First-principles data

TiCoNi2Ge2 (P4mm, tetragonal) was studied in DFT-LDA, where its net spin moment equals 0.23 μB per atom.
Within r2SCAN meta-GGA, Hf2Zr2TiO10 (R3m, rhombohedral) is found to have an atomic volume of 10.5 Å^3/atom.
Within DFT (PBEsol), NbPt6Sn (P4/mmm, tetragonal) (remark: without LO-TO splitting) is found to have a highest-frequency Γ mode without LO–TO splitting of 211 cm-1.
tetragonal PbTiO3 was studied in HISS, where its computed min. direct gap equals 4.475 eV and its hole effective mass mh* harmonically averaged over directions equals 0.544 m0.
Within SCAN+rVV10, Ti3AlN (Pm-3m) (-1.5% biaxial strain in the (111) plane) is found to have an elastic strain energy of 3.108 meV per atom and an average in-plane stress (tensile positive) of -2.622 GPa.
Na3SiH7 (P4/mbm, tetragonal) was studied in DFT (PBEsol), where its atomic volume equals 10.2 Å^3/atom.
SrClI (C2/m, monoclinic) was studied in r2SCAN+D3(BJ) (remark: doubtful), where its CBM effective mass equals 0.85 m0.
Within r2SCAN meta-GGA, Zr4PbC2Se (P-6m2, hexagonal) is found to have a B0 of 138 GPa.
Within HSE06 hybrid DFT, CrPt2Ga (P4/mmm, tetragonal) is found to have a computed band gap Eg of 0.00 eV.
Within MS0, ordered Ba0.25Sr0.75S (P4/mmm, tetragonal) is found to have an atomic volume of 29.3 Å^3/atom.
Ti5Cd3 (Cmmm, orthorhombic) was studied in PET-OMat-S (machine-learned potential) (remark: without LO-TO splitting), where its highest-frequency Γ mode without LO–TO splitting equals 215 cm-1.
Ba2Zr2N5 (P4/mmm, tetragonal) was studied in SevenNet-0 (machine-learned potential), where its lowest optical-branch frequency at the BZ center (negative for an imaginary mode) equals 44.33 cm-1.
Within r2SCAN meta-GGA, LaYSn2Sb2O12 (P31m) is found to have a hole effective mass mh* harmonically averaged over directions of 2.913 m0.
Ag2CuSn (P4/mmm) was studied in r2SCAN meta-GGA, where its elastic stiffness constant C13 equals 79.02 GPa, its elastic stiffness constant C33 equals 129.2 GPa, its elastic stiffness constant C44 equals 28.67 GPa, its Poisson's ratio (Hill) equals 0.378, its polycrystalline P-wave velocity equals 3.738 km s⁻¹ and its polycrystalline transverse sound velocity equals 1.658 km s⁻¹.
Within SevenNet-0 (machine-learned potential), NbMoCo (P2/m) (remark: doubtful: it relaxed to a cell whose proportions differ from the given one's by over 8%) is found to have an atomic volume of 14.9 Å^3/atom.
Within HSE06 hybrid DFT, USSe (Pnma, orthorhombic) (+1.5% uniaxial strain along [100]) is found to have a maximum spin magnetic moment on a single atom of 1.914 μB.
Nb2Ru7Co (P3m1) was studied in HSE06 hybrid DFT (remark: doubtful), where its formation energy from the elements equals 0.06 eV atom⁻¹.
Ru6Cd5P (Immm) (at 10 GPa) was studied in BEEF-vdW, where its net spin moment equals 0.21 μB per atom.
Within WC, Ni2SiO4 (Fd-3m, cubic) is found to have a net spin moment of 0.57 μB per atom.
La3Ni2Sn7 (Cmmm, orthorhombic) was studied in r2SCAN meta-GGA, where its computed band gap Eg equals 0.00 eV.
C4H7I2NS2 (Cc) (at 2.5 GPa) was studied in PBEsol+D3, where its atomic volume equals 12.4 Å^3/atom. Experiment gives C4H7I2NS2 (Cc) at ambient pressure a volume of 15.58 Å³/atom (293 K, diffraction).
Lu2SbO2 (I4/mmm) was studied in DFT (PBEsol), where its D(E) averaged from about 0.2 eV below to about 0.2 eV above EF equals 0.121 states/eV per atom, its Voigt–Reuss–Hill shear modulus equals 38.99 GPa, its polycrystalline Young's modulus (Hill) equals 101.2 GPa, its elastic stiffness constant C11 equals 156.2 GPa, its elastic stiffness constant C12 equals 82.07 GPa and its elastic stiffness constant C13 equals 37.91 GPa.
Rb5AgO2Se (P4/mmm, tetragonal) was studied in MACE-MPA-0 (machine-learned potential), where its atomic volume equals 33.2 Å^3/atom.
Within r2SCAN meta-GGA, Au2AgSn4 (R-3m, rhombohedral) (at 3 GPa) is found to have a cell parameter a of 4.495 angstrom, a unit-cell edge length c of 27.82 angstrom, a D_calc of 9.994 g/cm^3, an average nearest-neighbor distance of 2.793 angstrom, a smallest first-neighbour distance of silver of 2.758 angstrom and a longest center-to-vertex distance in the Ag coordination polyhedron of 2.912 angstrom.